{"formula": "Tl3BiSe3", "sg": "R3m", "xc": "r²SCAN+rVV10", "bulk modulus [GPa]": 23}
{"formula": "ordered RbW1.5Mo1.5Te3", "sg": "P-6", "xc": "r²SCAN+rVV10", "bulk modulus [GPa]": 35}
{"formula": "CaMo2B6", "sg": "P6/mmm", "xc": "PBE", "bulk modulus [GPa]": 214}
{"formula": "RaBaPb", "sg": "Pnma", "xc": "r²SCAN+rVV10", "bulk modulus [GPa]": 21}
{"formula": "CoPdP", "sg": "P4/nmm", "xc": "r2SCAN", "bulk modulus [GPa]": 198}
{"formula": "Ag2HgBr4", "sg": "Cmmm", "xc": "r²SCAN+rVV10", "bulk modulus [GPa]": 34}
{"formula": "Pd5TlAs", "sg": "P4/mmm", "xc": "r2SCAN", "bulk modulus [GPa]": 152}
{"formula": "beta-SbO2", "sg": "C2/c", "case": "without spin polarization", "xc": "r2SCAN", "bulk modulus [GPa]": 103, "measured": "SbO2 (C2/c): bulk modulus 105 GPa (powder, 296 K, synchrotron XRD in a diamond anvil cell)"}
{"formula": "CaIr4Zn2Ge2", "sg": "I4mm", "xc": "r2SCAN", "bulk modulus [GPa]": 164}
{"formula": "SrHgO2", "sg": "P63/mmc", "xc": "r2SCAN", "bulk modulus [GPa]": 63}
{"formula": "Li2HfMoO4", "sg": "I-4m2", "xc": "r2SCAN", "bulk modulus [GPa]": 163}
{"formula": "Cr2SiB2", "sg": "P63/mmc", "xc": "r2SCAN", "bulk modulus [GPa]": 196}
{"formula": "B2 IrAl", "xc": "PBE", "bulk modulus [GPa]": 231}
{"formula": "VSiAs", "sg": "P4/nmm", "xc": "r2SCAN", "bulk modulus [GPa]": 158}
{"formula": "La3B12O2", "sg": "I4/mmm", "xc": "PBE", "bulk modulus [GPa]": 108}
{"formula": "ordered K1.5Na0.5P3", "sg": "F222", "xc": "r²SCAN+rVV10", "bulk modulus [GPa]": 22}
{"formula": "Ta3RuB4", "sg": "Immm", "xc": "PBE", "bulk modulus [GPa]": 261}
{"formula": "LiVO3", "sg": "Ama2", "xc": "r²SCAN+rVV10", "bulk modulus [GPa]": 39}
{"formula": "NiMnAl2O6", "sg": "R3", "xc": "r²SCAN+U", "bulk modulus [GPa]": 235}
{"formula": "CoBe4Al", "sg": "F-43m", "xc": "r2SCAN", "bulk modulus [GPa]": 161}
{"formula": "Th3SnGe", "sg": "Cmmm", "xc": "r2SCAN", "bulk modulus [GPa]": 82}
{"formula": "GdWC2", "sg": "Pnma", "xc": "r2SCAN", "bulk modulus [GPa]": 209}
{"formula": "U2WOs2", "sg": "Cmcm", "case": "no spin", "xc": "r2SCAN", "bulk modulus [GPa]": 229}
{"formula": "Rh2TlGa", "sg": "P63/mmc", "xc": "r2SCAN", "bulk modulus [GPa]": 143}
{"formula": "Al2VO4(PO4)", "sg": "C2", "xc": "r²SCAN+U", "bulk modulus [GPa]": 7}
{"formula": "natisite-type Li2TiGeO5", "xc": "r²SCAN+rVV10", "bulk modulus [GPa]": 107}
{"formula": "Tm3Au4", "sg": "R-3", "xc": "PBE", "bulk modulus [GPa]": 94}
{"formula": "LiPaO3", "sg": "Pmmn", "xc": "r2SCAN", "bulk modulus [GPa]": 180}
{"formula": "Cs2Mg4GeSb2", "sg": "I4/mmm", "xc": "r2SCAN", "bulk modulus [GPa]": 24}
{"formula": "Sc4Zr3O12", "sg": "R3", "xc": "PBE", "bulk modulus [GPa]": 181}
{"formula": "LaRu2IrBe2", "sg": "Cmmm", "xc": "r2SCAN", "bulk modulus [GPa]": 165}
{"formula": "Ti5Be2B4", "sg": "Immm", "xc": "r2SCAN", "bulk modulus [GPa]": 166}